First-principles data

According to PET-MAD-S 1.6 (machine-learned potential), Y2Sc5N7 (space group #166) (+2% biaxial strain parallel to (0001)) has an atomic volume of 12.6 Å³/atom.

At the PET-MAD-S 1.6 (machine-learned potential) level, Ta5NbV2C8 (space group #10) (+1% uniaxial strain parallel to [100]) shows an atomic volume of 10.7 Å³/atom.

According to PBEsol, CoAuGeSi (space group #31) (-2.4% biaxial strain parallel to (010)) has an atomic volume of 14.3 Å³/atom.

According to PET-MAD-S 1.6 (machine-learned potential), Cs4BaBr6 (space group R-3c) (+3.6% uniaxial strain along [11-20]) has an atomic volume of 46.5 Å³/atom.

According to PBE+D3(BJ), AgInOSe (space group Pmm2) has an atomic volume of 24.8 Å³/atom.

According to PBEsol, HfSi3O8 (space group #5) (under 9 GPa) has an atomic volume of 9.5 Å³/atom.

At the PBE+U level, Co2VMoO8 (space group #12) shows an atomic volume of 12.3 Å³/atom.

According to PBE, thortveitite-type In2Ge2O7 (+0.8% uniaxial strain parallel to [100]) has an atomic volume of 13.5 Å³/atom. Experiment gives unstrained In2Ge2O7 (C2/m) a volume of 12.54 Å³/atom (diffraction).

At the r²SCAN level, Ti3W3Al2C4 (space group P3m1) shows an atomic volume of 12.4 Å³/atom.

According to LDA, WC-type MoN (-2% uniaxial strain parallel to [1-100]) has an atomic volume of 9.7 Å³/atom. In experiments on unstrained MoN (P63mc), the volume is 10.01 Å³/atom (diffraction).

At the SevenNet-0+D3(BJ) (machine-learned potential) level, In3Ga3S2Se4 (space group Cm) (-1.5% biaxial strain in the (001) plane) shows an atomic volume of 25.5 Å³/atom.

According to PBE, LaScO3 (space group P3m1) has an atomic volume of 14.2 Å³/atom. When LaScO3 (Pnma) is measured, the volume is 13.31 Å³/atom (diffraction).

According to PET-OMat-S (machine-learned potential), GeSc2SeTe3 (space group #44) has an atomic volume of 28.5 Å³/atom.

At the PBE level, ordered Ge0.5Si0.5O2 (space group #5) (C2 site ordering, fraction of unlike pairs = 12%) (remark: doubtful: the cells may differ in a second way, such as a distortion that only some of them made, so their differences needn't come from the stated change) shows an atomic volume of 16.3 Å³/atom.

According to PET-OMat-S (machine-learned potential), C5Si (space group P3m1) has an atomic volume of 7.3 Å³/atom.

At the r2SCAN+SOC level, B2 TiRu shows an atomic volume of 14.4 Å³/atom. In experiments on it, the volume is 14.47 Å³/atom (diffraction).

At the rev-vdW-DF2 level, Sb2O3 (space group Fd-3m) shows an atomic volume of 17.1 Å³/atom. Measurements on it find a volume of 17.34 Å³/atom (diffraction).

At the PBEsol level, Ta5HfC3Si3 (space group #8) (-2% biaxial strain parallel to (001)) shows an atomic volume of 13.6 Å³/atom.

At the PET-OMAD-S (machine-learned potential) level, Au4In7Sb (space group Amm2) shows an atomic volume of 23.6 Å³/atom.

According to PET-OMat-S (machine-learned potential), PbGe9 (space group Imm2) has an atomic volume of 25.7 Å³/atom.

At the GFN1-xTB (tight binding) level, MoSSe (space group P-6m2) (-0.5% uniaxial strain along [11-20]) shows an atomic volume of 18.9 Å³/atom.

According to WC, K4ZnP2 (space group #20) has an atomic volume of 30.6 Å³/atom. When K4ZnP2 (R-3m) is measured, the volume is 34.53 Å³/atom (diffraction).

At the PET-OMAD-S (machine-learned potential) level, SnSi3CGe3 (space group #25) shows an atomic volume of 19.1 Å³/atom.

At the PBEsol level, TiIn3N4 (space group Pm-3m) shows an atomic volume of 12.0 Å³/atom.

According to MACE-MPA-0 (machine-learned potential), LaFeO3 (space group #221) has an atomic volume of 12.3 Å³/atom. In the lab, LaFeO3 (Pnma) shows a volume of 12.11 Å³/atom (diffraction).

According to RPBE, KNaI2 (space group R-3m) (+3% biaxial strain in the (0001) plane) has an atomic volume of 45.7 Å³/atom.

At the PBE level, ordered Al0.75In0.25P (space group #215) shows an atomic volume of 22.1 Å³/atom.

According to PBEsol, cubic K2AgSbCl6 has an atomic volume of 28.8 Å³/atom.

At the PBE level, ZrSb2 (space group #70) shows an atomic volume of 23.5 Å³/atom. In experiments on ZrSb2 (Pnnm), the volume is 24.13 Å³/atom (diffraction).

According to PBE, ZnF2 (space group #225) has an atomic volume of 10.9 Å³/atom. In experiments on ZnF2 (P42/mnm), the volume is 11.56 Å³/atom (293 K, diffraction).

At the revPBE+D3 level, InS (space group #140) (-2.25% uniaxial strain parallel to [110]) shows an atomic volume of 25.9 Å³/atom. When unstrained InS (Pnnm) is measured, the volume is 23.29 Å³/atom (diffraction).

At the r²SCAN level, KMgLuH6 (space group P3m1) shows an atomic volume of 10.3 Å³/atom.